DFT results

r2SCAN meta-GGA run on AgCuV10 (space group C2/m, No. 12) finished: density = 7.018 g/cm³, mean distance to the nearest neighbour = 2.477 Å, lattice constant a = 8.762 Å, lattice constant b = 6.051 Å, lattice constant c = 6.459 Å, β of the conventional cell = 109.8 °
r2SCAN meta-GGA run on Al3InTi2 (space group Cmmm, No. 65) finished: density = 4.782 g/cm³, mean distance to the nearest neighbour = 2.763 Å, lattice constant a = 3.950 Å, lattice constant b = 12.36 Å, lattice constant c = 4.146 Å, mean distance from the In site to its 12 nearest neighbours = 2.896 Å
r2SCAN meta-GGA run on Nb3Pd8Ti (space group Immm, No. 71) finished: density = 10.35 g/cm³, mean distance to the nearest neighbour = 2.724 Å, lattice constant a = 4.733 Å, lattice constant b = 8.439 Å, lattice constant c = 9.464 Å, mean distance from Nb to its 10 nearest neighbours = 2.757 Å
HSE06 hybrid DFT run on Ni2SiO4 (space group Fd-3m), -0.8% biaxial strain in the (110) plane finished: density = 5.391 g/cm³, mean distance to the nearest neighbour = 1.764 Å, shortest distance from Si to its first shell of neighbours = 1.650 Å, longest distance from Si to its first shell of neighbours = 1.652 Å, strain normal to the (110) plane = 0.668 %; vs measured: unstrained Ni2SiO4 (spinel, Fd-3m): density 5.35 g/cm³
r2SCAN meta-GGA run on GeNi (space group P6/mmm, No. 191) finished: density = 7.840 g/cm³, mean distance to the nearest neighbour = 2.436 Å, lattice constant a = 4.958 Å, lattice constant c = 3.920 Å, shortest distance from Ni to another atom = 2.427 Å
r2SCAN meta-GGA run on Al3In3PSb5 (space group P3m1, No. 156) finished: density = 4.814 g/cm³, mean distance to the nearest neighbour = 2.644 Å, lattice constant a = 4.411 Å, lattice constant c = 21.80 Å, mean distance from the Sb site to its 4 nearest neighbours = 2.736 Å
r2SCAN meta-GGA run on Mg2O5Te (space group Cmcm, No. 63) finished: density = 4.368 g/cm³, mean distance to the nearest neighbour = 1.927 Å, lattice constant a = 3.876 Å, lattice constant b = 10.16 Å, lattice constant c = 9.892 Å, mean distance from the Te site to its 6 nearest neighbours = 1.929 Å
r2SCAN meta-GGA run on HgLi2MgN2 (space group R3m, No. 160) finished: density = 6.315 g/cm³, mean distance to the nearest neighbour = 2.166 Å, lattice constant a = 3.573 Å, lattice constant c = 19.03 Å, mean distance from the Hg site to its 10 nearest neighbours = 2.529 Å
r2SCAN meta-GGA run on Sb2SiZn (space group Pna21, No. 33) finished: density = 5.094 g/cm³, mean distance to the nearest neighbour = 2.592 Å, lattice constant a = 7.338 Å, lattice constant b = 8.534 Å, lattice constant c = 7.016 Å, mean distance from the Sb site to its 2 nearest neighbours = 2.593 Å
HSE06 hybrid DFT run on BeCdMgSe4Zn (space group I-4, No. 82) finished: density = 4.670 g/cm³, mean distance to the nearest neighbour = 2.370 Å, lattice constant a = 5.775 Å, lattice constant c = 11.24 Å, mean distance from the Be site to its 4 nearest neighbours = 2.252 Å
DFT (PBEsol) run on CaAg2Sn3 (space group P6/mmm) finished: density = 6.726 g/cm³, mean distance to the nearest neighbour = 2.994 Å, lattice constant a = 6.247 Å, lattice constant c = 4.471 Å, mean distance from the Ca site to its 18 nearest neighbours = 3.763 Å
r2SCAN meta-GGA run on CdCo3N (space group Pm-3m, No. 221) finished: density = 9.030 g/cm³, mean distance to the nearest neighbour = 2.068 Å, lattice constant a = 3.820 Å, mean distance from the Cd site to its 12 nearest neighbours = 2.701 Å; vs measured: a = 3.842 Å (diffraction)
r2SCAN meta-GGA run on 4H-Au (space group P63/mmc, No. 194) finished: density = 18.62 g/cm³, mean distance to the nearest neighbour = 2.917 Å, lattice constant a = 2.919 Å, lattice constant c = 9.522 Å, mean distance from the Au site to its 12 nearest neighbours = 2.918 Å; vs measured: Au (fcc, Fm-3m): density 19.32 g/cm³ (273 K)
HSE06 hybrid DFT run on LiSbSr (space group P63/mmc, No. 194) finished: density = 4.272 g/cm³, mean distance to the nearest neighbour = 3.002 Å, lattice constant a = 4.785 Å, lattice constant c = 8.481 Å, mean distance from the Sb site to its 3 nearest neighbours = 2.763 Å
r2SCAN meta-GGA run on Co2NiSn2 (space group P-6m2, No. 187) (remark: not the ground state) finished: density = 8.870 g/cm³, mean distance to the nearest neighbour = 2.472 Å, lattice constant a = 4.218 Å, lattice constant c = 5.030 Å, mean distance from the Co site to its 11 nearest neighbours = 2.701 Å
r2SCAN+rVV10 run on Br6CaGe2 (space group R-3m, No. 166) finished: density = 4.074 g/cm³, mean distance to the nearest neighbour = 2.839 Å, lattice constant a = 4.068 Å, lattice constant c = 56.72 Å, mean distance from the Ge site to its 6 nearest neighbours = 2.827 Å
DFT (PBEsol) run on CaPdGa2Sn (space group I4mm) finished: density = 6.475 g/cm³, mean distance to the nearest neighbour = 2.683 Å, lattice constant a = 4.167 Å, lattice constant c = 11.95 Å, mean distance from the Sn site to its 5 nearest neighbours = 2.783 Å
r2SCAN meta-GGA run on Co3InMn2 (space group Cmmm, No. 65) finished: density = 8.495 g/cm³, mean distance to the nearest neighbour = 2.510 Å, lattice constant a = 4.162 Å, lattice constant b = 12.38 Å, lattice constant c = 3.046 Å, mean distance from the In site to its 14 nearest neighbours = 2.766 Å
r2SCAN meta-GGA run on IrNi3Ti2 (space group R-3m, No. 166) finished: density = 9.824 g/cm³, mean distance to the nearest neighbour = 2.503 Å, lattice constant a = 4.680 Å, lattice constant c = 12.41 Å, mean distance from the Ti site to its 16 nearest neighbours = 2.853 Å
r2SCAN meta-GGA run on MoPt4Ta (space group Pmmm, No. 47) finished: density = 18.94 g/cm³, mean distance to the nearest neighbour = 2.760 Å, lattice constant a = 2.791 Å, lattice constant b = 3.950 Å, lattice constant c = 8.409 Å, mean distance from the Ta site to its 12 nearest neighbours = 2.800 Å
r2SCAN meta-GGA run on Cu2GeS3 (space group P31m, No. 157) finished: density = 4.429 g/cm³, mean distance to the nearest neighbour = 2.232 Å, lattice constant a = 6.455 Å, lattice constant c = 6.150 Å, shortest distance from Cu to another atom = 2.230 Å; vs measured: Cu2GeS3 (cubic, F-43m): density 4.36 g/cm³ (X-ray density, X-ray diffraction)
r2SCAN meta-GGA run on Ag2S2SiTe2Zn (space group Fmm2, No. 42) finished: density = 5.178 g/cm³, mean distance to the nearest neighbour = 2.385 Å, lattice constant a = 7.855 Å, lattice constant b = 8.346 Å, lattice constant c = 12.30 Å, mean distance from Te to its 4 nearest neighbours = 2.682 Å
r2SCAN meta-GGA run on ScPt6In (space group P4/mmm) finished: density = 17.30 g/cm³, mean distance to the nearest neighbour = 2.808 Å, lattice constant a = 3.997 Å, lattice constant c = 7.991 Å, mean distance from the In site to its 12 nearest neighbours = 2.842 Å
DFT (PBEsol) run on AuLi (space group Pmma) finished: density = 11.57 g/cm³, mean distance to the nearest neighbour = 2.684 Å, lattice constant a = 4.556 Å, lattice constant b = 2.781 Å, lattice constant c = 4.619 Å, mean distance from the Li site to its 12 nearest neighbours = 2.757 Å
r2SCAN meta-GGA run on AgAuCd2Ga2Te6 (space group P1, No. 1) finished: density = 6.195 g/cm³, mean distance to the nearest neighbour = 2.682 Å, lattice constant a = 7.755 Å, lattice constant b = 7.761 Å, lattice constant c = 7.826 Å, mean distance from Ag to its 4 nearest neighbours = 2.773 Å
r2SCAN meta-GGA run on GeTi2 (space group I4/mmm, No. 139) finished: density = 5.766 g/cm³, mean distance to the nearest neighbour = 2.621 Å, lattice constant a = 3.676 Å, lattice constant c = 14.35 Å, shortest distance from Ti to another atom = 2.600 Å
r2SCAN meta-GGA run on CuTa2W (space group Fm-3m, No. 225) finished: density = 15.72 g/cm³, mean distance to the nearest neighbour = 2.755 Å, lattice constant a = 6.361 Å, mean distance from the Cu site to its 8 nearest neighbours = 2.755 Å
HSE06 hybrid DFT run on Au3Bi2CsKNa (space group R3m, No. 160) finished: density = 7.762 g/cm³, mean distance to the nearest neighbour = 3.082 Å, lattice constant a = 6.245 Å, lattice constant c = 22.88 Å, mean distance from Na to its 14 nearest neighbours = 3.708 Å, mean distance from K to its 14 nearest neighbours = 3.724 Å
r2SCAN meta-GGA run on AlB2InN4 (space group Pmm2, No. 25) finished: density = 5.053 g/cm³, mean distance to the nearest neighbour = 1.732 Å, lattice constant a = 2.863 Å, lattice constant b = 5.782 Å, lattice constant c = 4.356 Å, mean distance from the N site to its first shell of neighbours = 1.710 Å
r2SCAN meta-GGA run on AuSiSr (space group P63/mmc, No. 194) finished: density = 7.027 g/cm³, mean distance to the nearest neighbour = 2.775 Å, lattice constant a = 4.265 Å, lattice constant c = 9.380 Å, mean distance from the Au site to its 3 nearest neighbours = 2.462 Å
r2SCAN meta-GGA run on BIn3P2Sb2 (space group Cm, No. 8) finished: density = 5.323 g/cm³, mean distance to the nearest neighbour = 2.406 Å, lattice constant a = 13.98 Å, lattice constant b = 4.078 Å, lattice constant c = 7.328 Å, β of the conventional cell = 99.49 °
DFT (PBEsol) run on BaMgCdGe2 (space group F222) finished: density = 5.778 g/cm³, mean distance to the nearest neighbour = 2.840 Å, mean distance from Mg to its 4 nearest neighbours = 2.779 Å, mean distance from Cd to its 4 nearest neighbours = 2.779 Å